Computed values

When the (11-20) surface plane of NaYS2 (sodium yttrium sulfide) (#166) (thickness t = 3.9 Å) is calculated with r2SCAN, the surface formation energy is 0.77 J/m2.

We ran PBE on the (11-20) surface plane of hcp lutetium (thickness t = 8.8 Å) and found that its mean distance to the closest neighbouring atom is 3.339 Å, its distance between the top and bottom atomic planes of the slab is 6.804 Å and its minimum atomic pair distance r_min is 3.336 Å.

When the (100) surface plane of tetragonal hafnium oxide (thickness t = 8.9 Å) is calculated with optB88-vdW, the calculated band-gap energy is 3.28 eV. As measured, bulk HfO2 (phase not stated) has a band gap of 5.65 eV (300 K).

When a neutral V_Ag center in Nb-Ag compound Nb3Ag (#10) (32 atoms per supercell) is calculated with r2SCAN+D3(BJ), the density of electronic states g(E) within roughly 0.4 eV on either side of the Fermi level is 0.830 states/eV per atom.

When InGaScAlO6 (Cm) is calculated with PBEsol, the bulk modulus K is 151 GPa.

When CuIr (P4/mmm) is calculated with LDA, the cell volume per atom is 12.6 Å^3/atom.

When the (111) surface of VPt3 (Pm-3m) (6.7 Å film) is calculated with BLYP (remark: doubtful), the work function φ is 4.71 eV.

When Al2Ga2P3As (#38) is calculated with PET-OMat-S (machine-learned potential), the cell volume per atom is 21.5 Å^3/atom.

When a neutral P_Al center (4-fold site) in Al2NP (#156) (36-atom host supercell, chemical potentials taken from the elemental phases) is calculated with PBE, the E_f is 2.48 eV.

We ran HSE06 on CdHgSTe (P3m1) and found that its calculated band-gap energy is 0.39 eV.

We ran r2SCAN on a Zn_In center in AgInAsCl (#156) (doped with 11.1% zinc) and found that its lattice parameter along the a axis is 4.232 Å, its c-axis length is 7.105 Å, its doped-site bond distance d_avg, averaged over the 4 nearest neighbours is 2.421 Å and its relative change in volume per atom is -1.922 %.

When GaAl3B2AsP5 (#8) is calculated with PET-OMat-S (machine-learned potential), the bulk modulus K is 94 GPa.

We ran PBEsol on the (110) surface of CrSi2 (I4/mmm) (4.3 Å film) (remark: doubtful) and found that its density of electronic states g(E) within roughly 0.2 eV on either side of the Fermi level is 0.940 states/eV per atom.

We ran PBE+D3 on the (110) surface of 3C-SiC (F-43m) (13.9 Å film, hydrogen-capped) and found that its ionization energy is 5.06 eV.

When a freestanding sheet of Bi2SSeTe (#160) (2 ML) is calculated with PBE+D3(BJ), the mean distance to the closest neighbouring atom is 2.895 Å, the vertical distance between the top and bottom atoms is 16.73 Å and the average interlayer spacing is 9.568 Å.

We ran LDA on the (11-20) surface plane of SnSi2CGe2 (#156) (thickness t = 3.8 Å) and found that its mean distance to the closest neighbouring atom is 2.106 Å, its distance between the top and bottom atomic planes of the slab is 2.711 Å and its minimum atomic pair distance r_min is 1.777 Å.

When rock-salt titanium nitride is calculated with PBEsol, the heat of formation is -1.95 eV per atom. In the lab, it shows a formation enthalpy of -334 kJ/mol.

We ran PBE+D3(BJ) on Br substituting for Se (site 1 of 2) in InGa3Se2S2 (P3m1) (12.5% Br) (remark: doubtful: the moment doesn't fit the electron count, so bands are partly filled on this k-mesh) and found that its total magnetization of the cell is 0.556 Bohr magnetons and its largest local magnetic moment (spin contribution) is 0.054 Bohr magnetons.

We ran r2SCAN on a neutral V_Si center in Co2ZrSi2 (cobalt zirconium silicide) (#69) (biaxially strained by -1% in the (110) plane (ordered-cell indices), supercell of 25 atoms, chemical potentials of the pure elements) (remark: doubtful: it includes the strain energy of another functional's geometry) and found that its E_f is 3.91 eV.

We ran PBEsol on Zn6As2PBr3 (#1) and found that its electron effective mass m* is 0.43 m_e.

When Ce2O2Te (I4/mmm) is calculated with PBE+D3(BJ), the calculated band-gap energy is 0.00 eV. Experimentally, it has a band gap of 2.1 eV (powder, diffuse reflectance).

We ran PW91 on the (101) surface plane of Pb4SiGe (#123) (thickness t = 4.1 Å) (remark: doubtful) and found that its density of electronic states g(E) within roughly 0.2 eV on either side of the Fermi level is 0.411 states/eV per atom.

We ran LDA on the (010) surface plane of Sb4Te5Se (#8) (thickness t = 4.2 Å) and found that its ionization energy is 4.90 eV.

When a thin (11-20)-oriented layer of Ag-Al compound AgAl (thickness ~9 Å, In replacing the outermost Al atoms) is calculated with PBE (remark: doubtful), the density of electronic states g(E) within roughly 0.2 eV on either side of the Fermi level is 0.266 states/eV per atom.

When LiP5 (lithium phosphide) (#33) is calculated with r2SCAN (remark: doubtful: it includes the strain energy of another functional's geometry), the heat of formation is -0.25 eV per atom.

We ran PBE on Hf2Ti2NbC4N (#44) (remark: doubtful: it includes the strain energy of another functional's geometry) and found that its heat of formation is -1.03 eV per atom.

When the (100) surface plane of AlB2N3 (#119) (thickness t = 4.1 Å) is calculated with PBEsol+D3, the electron affinity (EA) is 5.31 eV.

When the Hf-Zr compound HfZr (#187) is calculated with PBE, the density of electronic states g(E) within roughly 0.2 eV on either side of the Fermi level is 0.911 states/eV per atom and the Fermi velocity averaged over the Fermi surface is 3.301 10⁵ m/s.

We ran r2SCAN on the (100) surface plane of Ti-Cd compound TiCd (#129) (thickness t = 4.3 Å) and found that its work function φ is 3.81 eV.

When Ba5Ta2Nb2O15 (barium tantalum niobium oxide) (#164) is calculated with SevenNet-l3i5+D3(BJ) (machine-learned potential), the c44 is 46.77 GPa.

When a sheet of Sb6SSe2Te6 (Cm) (2 layers) is calculated with r2SCAN+D3(BJ) (remark: doubtful), the electron affinity (EA) is 3.95 eV.

When the (11-20) surface of LiAgCl2 (R-3m) (7.4 Å film) is calculated with PBE0@PBE, the ionization energy is 7.44 eV.